DFT results

Within BLYP, BaYAgTe3 (Cmcm) is found to have a cell volume per atom of 35 Å³/atom. In experiments on BaYAgTe3 (Cmcm), the volume is 31.42 Å³/atom (diffraction).
C6H5N3OS (P21) was studied in PET-MAD-S 1.6+D3(BJ) (machine-learned potential), where its cell volume per atom equals 10 Å³/atom. In experiments on it, the volume is 10.86 Å³/atom (diffraction).